DFT results

According to r²SCAN+SOC, the (110) facet of Hf2 Mo1 Pd1 (space group P4/mmm) (4.7 Å slab) has a density of states within about 0.2 eV of the Fermi level of 1.109 states/eV per atom.
According to LDA, a sheet of Ti2SiAsTe2 (space group P-4m2) (3 layers) has a calculated band gap of 0.00 eV.
At the HSE06+D3(BJ) level, B<sub>Se</sub> in 2H beta-gallium selenide (1 of 16 replaced) shows a calculated widest gap near the Fermi level of 1.100 eV, a calculated gap between filled and empty levels of 0.000 eV and a largest spin moment on one atom of 0.059 μB. Experiment gives undoped GaSe (P63/mmc) a band gap of 2.0 eV.
According to r²SCAN, the (010) facet of C1 Fe2 Sc2 Sn2 (space group C2/m) (5.1 Å slab) has a density of states within about 0.2 eV of the Fermi level of 0.491 states/eV per atom, a spin polarisation near the Fermi level of -36.52 % and a largest spin moment on one atom of 2.200 μB.
According to HSE06, the (11-20) facet of Hg2 S3 Te1 Zn2 (space group P3m1) (10.1 Å slab) (remark: doubtful: it includes the strain energy of another functional's geometry) has a surface energy of 0.05 J/m².
At the MS1 level, hexagonal LaH3O3 (space group P63/m) shows a volume of 10.3 Å³ per atom.
According to PET-OMat-S (machine-learned potential), H<sub>i</sub><sup>0</sup> in Mo7 N8 Ru1 (space group P3m1) (32-atom cell, chemical potentials of the pure elements) has a formation energy of 1.88 eV.
According to PET-OMat-S (machine-learned potential), the (100) facet of Ni1 Ru3 Y4 (space group I4/mmm) (7.1 Å slab) has a surface energy of 1.41 J/m².